Simulation summary

| formula | symmetry | system | experimental value | method | remark | result |
|---|---|---|---|---|---|---|
| cubic Rb₂TeSe₃ | P2₁3, cubic | - | - | hybrid DFT (HSE06) | - | calculated direct band gap 2.31 eV |
| Hg3ZnF4 | P21/c | - | - | hybrid DFT (HSE06) | - | calculated direct band gap 2.70 eV |
| monoclinic La₃ZnAlSeS₆ | P2₁, monoclinic | - | - | hybrid DFT (HSE06) | - | calculated direct band gap 3.33 eV; calculated band gap with SOC 3.06 eV |
| monoclinic Y₂HfS₅ | C2/m, monoclinic | - | - | hybrid DFT (HSE06) | - | calculated direct band gap 2.57 eV; calculated band gap with SOC 2.31 eV |
| rhombohedral Ba₃Ta₂O₈ | R3̄m, rhombohedral | - | - | hybrid DFT (HSE06) | - | calculated direct band gap 6.10 eV; calculated band gap with SOC 6.04 eV; ρ 6.54 g/cm3; ΔE vs. competing phases 42 meV/atom |
| hexagonal GaAl₃P₄ | P6₃mc, hexagonal | - | - | hybrid DFT (HSE06) | - | calculated direct band gap 2.21 eV; calculated band gap with SOC 2.18 eV; ρ 2.78 g/cm3; ΔE vs. competing phases 8 meV/atom |
| orthorhombic Sr₃Hf₂O₇ | Cmc2₁, orthorhombic | - | - | hybrid DFT (HSE06) | - | calculated direct band gap 5.84 eV |
| rhombohedral GdI₃ | R3̄, rhombohedral | - | - | hybrid DFT (HSE06) | - | calculated direct band gap 3.92 eV; calculated band gap with SOC 3.17 eV |
| hexagonal CaWN₂ | P6₃/mmc, hexagonal | - | - | hybrid DFT (HSE06) | - | calculated direct band gap 1.68 eV; calculated band gap with SOC 0.66 eV |
| NdY3S6 | P21/m | - | - | hybrid DFT (HSE06) | 4f levels left out | calculated direct band gap 1.40 eV; calculated band gap with SOC 1.39 eV |
| monoclinic VO₂F | P2₁/c, monoclinic | non-spin-polarized | - | r²SCAN+U+rVV10 | - | calculated direct band gap 2.09 eV |
| orthorhombic Ac₂S₃ | Pnma, orthorhombic | - | - | hybrid DFT (HSE06) | - | calculated direct band gap 1.98 eV; calculated band gap with SOC 1.94 eV |
| orthorhombic AgCuGaAlS₄ | P222₁, orthorhombic | - | - | hybrid DFT (HSE06) | - | calculated direct band gap 2.54 eV |
| Li2CaLuMgAlN4 | P21/m | - | - | hybrid DFT (HSE06) | - | calculated direct band gap 3.26 eV; calculated band gap with SOC 2.98 eV |
| trigonal Cd₂Ni(BF₄)₂F₆ | P3̄, trigonal | - | - | hybrid DFT (HSE06) | - | calculated direct band gap 4.15 eV; calculated band gap with SOC 4.10 eV |
| TlPbCdBr5 | P21/c | - | - | hybrid DFT (HSE06) | - | calculated direct band gap 3.09 eV |
| monoclinic Yb₂ScTaO₆ | P2₁/c, monoclinic | - | - | r²SCANh | - | calculated direct band gap 1.07 eV; ρ 9.09 g/cm3; ΔE vs. competing phases 5 meV/atom |
| tetragonal Y₂Pd₂O₅ | P4₂/m, tetragonal | - | - | hybrid DFT (HSE06) | - | calculated direct band gap 3.16 eV; calculated band gap with SOC 2.98 eV |
| tetragonal SrCa₂SiO₅ | I4/mcm, tetragonal | - | - | DFT (r2SCAN) | - | calculated direct band gap 4.74 eV |
| cubic AlBH₄ | F4̄3m, cubic | - | - | hybrid DFT (HSE06) | - | calculated direct band gap 3.47 eV |
| rhombohedral La₃AcTi₄O₁₄ | R3̄m, rhombohedral | - | - | r²SCAN+U | - | calculated direct band gap 3.38 eV |
| Mg2HgS3 | Cmc21 | - | - | hybrid DFT (HSE06) | - | calculated direct band gap 3.02 eV |
| rhombohedral NaCaBiWO₆ | R3, rhombohedral | - | - | hybrid DFT (HSE06) | - | calculated direct band gap 3.89 eV; calculated band gap with SOC 3.39 eV |
| rhombohedral KLuTe₂ | R3̄m, rhombohedral | - | - | hybrid DFT (HSE06) | - | calculated direct band gap 3.17 eV; calculated band gap with SOC 1.75 eV; ρ 5.61 g/cm3; ΔE vs. competing phases -139 meV/atom |
| orthorhombic Ga₂SnO₄ | Ama2, orthorhombic | - | - | hybrid DFT (HSE06) | - | calculated direct band gap 4.25 eV; ρ 5.05 g/cm3; ΔE vs. competing phases 51 meV/atom |
| monoclinic V₂Mo₂O₁₁ | P2₁/m, monoclinic | - | - | hybrid DFT (HSE06) | - | calculated direct band gap 3.32 eV; calculated band gap with SOC 2.70 eV |
| monoclinic LuY₃S₆ | P2₁/m, monoclinic | - | - | hybrid DFT (HSE06) | - | calculated direct band gap 1.57 eV; calculated band gap with SOC 1.50 eV |
| triclinic Cr₄O₅F₂ | P1̄, triclinic | - | - | r²SCAN+U+rVV10 | - | calculated direct band gap 2.20 eV |
| trigonal Mg₄Sb₂O₉ | P3̄c1, trigonal | - | - | hybrid DFT (HSE06) | - | calculated direct band gap 4.86 eV |
| Ba3La4O9 | R3 | - | - | hybrid DFT (HSE06) | - | calculated direct band gap 4.40 eV; calculated band gap with SOC 4.35 eV; ρ 5.87 g/cm3; ΔE vs. competing phases 47 meV/atom |
| orthorhombic BeAl₂SnN₄ | Pmc2₁, orthorhombic | - | - | HSEsol | - | calculated direct band gap 3.89 eV; ρ 4.71 g/cm3; ΔE vs. competing phases 55 meV/atom |
| tetragonal LiNb₃O₈ | P4̄2₁m, tetragonal | - | LiNb3O8 (P21/c): band gap = 3.71 eV (powder, diffuse reflectance), band gap = 3.76 eV (powder, diffuse reflectance) | hybrid DFT (HSE06) | - | calculated direct band gap 3.59 eV; calculated band gap with SOC 3.59 eV |